{"formula": "Li₃Sr", "sg": "No. 225", "xc": "DFT-PBE", "remark": "doubtful: it includes the strain energy of another functional's geometry", "ΔH_f [eV per atom]": 0.03}
{"formula": "CGeSi₂", "sg": "No. 6", "xc": "DFT-PBEsol", "remark": "doubtful: it includes the strain energy of another functional's geometry", "ΔH_f [eV per atom]": 0.29}
{"formula": "Nb2AsP", "sg": "Imm2", "xc": "DFT-r2SCAN", "remark": "doubtful: it includes the strain energy of another functional's geometry", "ΔH_f [eV per atom]": -0.95}
{"formula": "ordered Mo₀.₂₅W₀.₇₅O₃", "sg": "No. 229", "xc": "RPBE", "remark": "doubtful: it includes the strain energy of another functional's geometry", "ΔH_f [eV per atom]": -1.89}
{"formula": "BiKPb", "sg": "No. 74", "xc": "DFT (LDA)", "remark": "doubtful: it includes the strain energy of another functional's geometry", "ΔH_f [eV per atom]": -0.30}
{"formula": "In2TeSe", "sg": "R3m", "xc": "r2SCAN+D3(BJ)", "ΔH_f [eV per atom]": -0.54}
{"formula": "MgAgAs-type GePtTi", "xc": "DFT (LDA)", "remark": "doubtful: it includes the strain energy of another functional's geometry", "ΔH_f [eV per atom]": -0.90}
{"formula": "MoS₄Zr", "sg": "No. 51", "case": "two-dimensional crystal, 1L nanosheet", "xc": "SevenNet-0 (machine-learned potential)", "remark": "doubtful: it includes the strain energy of another functional's geometry", "ΔH_f [eV per atom]": -1.05}
{"formula": "Ge₂Mg₄O₁₂SiSn", "sg": "No. 1", "xc": "SevenNet-l3i5 (machine-learned potential)", "ΔH_f [eV per atom]": -2.08}
{"formula": "OTeZr", "sg": "No. 198", "xc": "DFT-PBE", "ΔH_f [eV per atom]": -1.95}
{"formula": "Na₄O₁₂SbTa₃", "sg": "No. 2", "xc": "DFT-PBE", "ΔH_f [eV per atom]": -2.40}
{"formula": "AuPdSn₂", "sg": "No. 164", "xc": "SevenNet-l3i5 (machine-learned potential)", "ΔH_f [eV per atom]": -0.36}
{"formula": "HfSiO4", "sg": "Ima2", "xc": "DFT-PBE", "ΔH_f [eV per atom]": -3.02, "observed": "HfSiO4 (I41/amd): formation enthalpy = -2050 kJ/mol (powder, 298 K, drop solution calorimetry)"}
{"formula": "FeMnNi₂PdPt₃", "sg": "No. 38", "xc": "MACE-MPA-0 (machine-learned potential)", "ΔH_f [eV per atom]": -0.24}
{"formula": "Ni2As", "sg": "P-62m", "xc": "DFT-PBEsol", "remark": "doubtful", "ΔH_f [eV per atom]": -0.23}
{"formula": "Cd₂GeO₈PbZn₂", "sg": "No. 25", "xc": "MACE-MPA-0+D3(BJ) (machine-learned potential)", "ΔH_f [eV per atom]": -1.40}
{"formula": "ordered Mg₀.₅Zn₀.₅Te", "sg": "No. 31", "xc": "MACE-MPA-0 (machine-learned potential)", "ΔH_f [eV per atom]": -0.69}
{"formula": "Pb₂S₃SeSn₂", "sg": "No. 123", "xc": "BLYP", "ΔH_f [eV per atom]": -0.48}
{"formula": "TlGaSeTe", "sg": "Fmmm", "xc": "DFT-PBEsol", "ΔH_f [eV per atom]": -0.42}
{"formula": "diplatinum silicide (Pt₂Si)", "sg": "No. 189", "xc": "PET-OMat-S (machine-learned potential)", "ΔH_f [eV per atom]": -0.62, "observed": "Pt2Si (I4/mmm): formation enthalpy = -213.4 kJ/mol"}
{"formula": "YInGa2Al4O12", "sg": "R3", "xc": "DFT-PBE", "ΔH_f [eV per atom]": -2.49}
{"formula": "LiNiOS", "sg": "No. 160", "xc": "DFT-PBEsol", "ΔH_f [eV per atom]": -1.00}
{"formula": "HfZrTi2Si3Ge", "sg": "Pm", "xc": "SCAN", "remark": "doubtful: it includes the strain energy of another functional's geometry", "ΔH_f [eV per atom]": -0.78}
{"formula": "CuSc", "sg": "Cmcm", "xc": "DFT-PBE", "remark": "doubtful: it includes the strain energy of another functional's geometry", "ΔH_f [eV per atom]": -0.23}